DFT results

In the lab, unstrained Ga2O3 (C2/m) shows a volume of 10.44 Å³/atom (273 K, diffraction).
Task: estimate the PET-MAD-S 1.6 (machine-learned potential) result for β-Ga2O3 (space group C2/m) (-1.6% uniaxial strain along [100]).
Answer: volume 10.4 Å³/atom

Task: estimate the r2SCAN result for Ni<sub>2</sub>RhSc<sub>3</sub> (space group P4/mmm).
Answer: formation energy -0.68 eV/atom

Q: What does LDA+SOC give for PtTi<sub>2</sub> (space group I4/mmm)?
A: The D(E) averaged from about 0.2 eV below to about 0.2 eV above E<sub>F</sub> is 0.628 states/eV per atom and the Fermi velocity averaged over the Fermi surface is 4.301 10⁵ m/s.

Task: estimate the HSE06 result for As<sub>2</sub>GaIn<sub>3</sub>N<sub>2</sub> (space group Amm2).
Answer: isotropic aggregate V<sub>S</sub> 2.511 km s⁻¹ and θ<sub>D</sub>^el 308.1 K

Q: What does LDA give for CHfNbSb (space group P6<sub>3</sub>mc)?
A: The formation energy is -0.68 eV/atom.

Q: What does PBEsol give for As<sub>2</sub>AuCs<sub>4</sub>Cu (space group C2/m) (-0.75% axial strain in the [100] direction) (remark: doubtful)?
A: The static relative permittivity is 14.1.

Q: What does vdW-DF-C09 give for InGaPAs (space group Pmm2) (-1.2% uniaxial strain along [001])?
A: The E<sub>strained</sub> − E<sub>unstrained</sub> is 0.684 meV atom⁻¹ and the uniaxial stress (tension positive) is -0.731 GPa.

Task: estimate the LDA result for ordered Cd<sub>0.25</sub>Zn<sub>0.75</sub>Se (space group P-4m2) (remark: without LO-TO splitting).
Answer: maximum zone-center phonon frequency (no LO-TO splitting) 239 cm^-1

Q: What does PBEsol give for Ir<sub>3</sub>Rh<sub>3</sub>TaV<sub>2</sub>Zn<sub>3</sub> (space group Imm2)?
A: The polycrystalline longitudinal sound velocity is 5.297 km s⁻¹, the isotropic aggregate V<sub>S</sub> is 2.670 km s⁻¹ and the θ<sub>D</sub>^el is 372.6 K.

Q: What does r2SCAN give for Au<sub>2</sub>Sc<sub>3</sub>Zn<sub>3</sub> (space group P-62m) (remark: doubtful: the k-mesh, or the interpolation on it, may be too coarse)?
A: The lattice parameter a is 7.027 Å and the lattice constant c is 3.523 Å.

Task: estimate the vdW-DF-C09 result for Au<sub>2</sub>BaGa<sub>2</sub> (space group I4/mmm) (+2.25% axial strain in the [001] direction).
Answer: D(E) averaged from about 0.2 eV below to about 0.2 eV above E<sub>F</sub> 0.580 states/eV per atom

Q: What does r2SCAN give for AlGa<sub>2</sub>InSb<sub>4</sub> (space group P-42m) (under biaxial strain of -1% in the (001) plane)?
A: The E<sub>strained</sub> − E<sub>unstrained</sub> is 1.582 meV atom⁻¹ and the average in-plane stress (tensile positive) is -0.845 GPa.

Q: What does SevenNet-l3i5 (machine-learned potential) give for ReVZr<sub>2</sub> (space group R-3m)?
A: The volume is 18.6 Å³/atom.

Task: estimate the LDA result for Cu<sub>2</sub>PdZn<sub>4</sub> (space group I4/mmm).
Answer: D(E) averaged from about 0.2 eV below to about 0.2 eV above E<sub>F</sub> 0.238 states/eV per atom

Q: What does r2SCAN give for GaIn<sub>2</sub>O<sub>6</sub>Y (space group P-6m2)?
A: The formation energy is -2.26 eV/atom.

Q: What does WC give for HfSb<sub>2</sub> (hafnium diantimonide) (space group P4/nmm) (under +4.5% shear between [110] and [001])?
A: The D(E) averaged from about 0.2 eV below to about 0.2 eV above E<sub>F</sub> is 0.349 states/eV per atom.

In experiments on unstrained MnNi3 (Cu3Au type, Pm-3m), the saturation moment per atom is 1.1 μB (0 K, ordered).
Q: What does TM give for L12 MnNi<sub>3</sub> (+2% axial strain in the [001] direction)?
A: The total magnetic moment per atom is 1.29 Bohr magnetons per atom.

Q: What does LDA give for BIn<sub>3</sub>N<sub>2</sub>P<sub>2</sub> (space group P-4m2) (+1.5% equibiaxial strain in (001), other strain components zero)?
A: The D(E) averaged from about 0.2 eV below to about 0.2 eV above E<sub>F</sub> is 0.116 states/eV per atom.

Q: What does LDA give for Al<sub>4</sub>NiZn (space group I4<sub>1</sub>/amd)?
A: The D(E) averaged from about 0.4 eV below to about 0.4 eV above E<sub>F</sub> is 0.303 states/eV per atom.

Q: What does PET-OMat-S (machine-learned potential) give for In<sub>3</sub>GaAlN<sub>5</sub> (space group R3m) ((10-10) in-plane biaxial strain of -3%) (remark: without LO-TO splitting)?
A: The maximum zone-center phonon frequency (no LO-TO splitting) is 779 cm^-1.

Task: estimate the MACE-MPA-0 (machine-learned potential) result for Br<sub>6</sub>CaLaNa (space group P3).
Answer: bulk modulus B<sub>0</sub> 31 GPa

Q: What does r2SCAN+D4 give for Be4SeO3 (space group P-43m)?
A: The formation energy is -2.05 eV/atom.

In experiments on unstrained GeO2 (rutile, P42/mnm), the band gap is 4.68 eV.
Task: estimate the AM05 result for rutile GeO2 (space group P42/mnm) (+2% uniaxial strain along [001]).
Answer: calculated energy band gap 1.44 eV

Q: What does HSE03 give for InS<sub>3</sub>Sb (space group P2<sub>1</sub>/m)?
A: The calculated energy band gap is 1.16 eV.